Computed values

NiCO3 (space group R-3c) by vdW-DF3-opt2 -> unit cell dimension a 4.603 Å, length of lattice vector c 14.561 Å; vs expt.: a = 4.598, c = 14.723 Å (calcite type, 299 K, X-ray diffraction)
ZrGeTe4 (space group Cmc2_1, #36) by r2SCAN meta-GGA -> unit cell dimension a 4.028 Å, b-axis lattice constant 16.781 Å; vs expt.: a = 3.986, b = 15.95, c = 11.021 Å (orthorhombic layered, single crystal XRD, on the paper's own axes)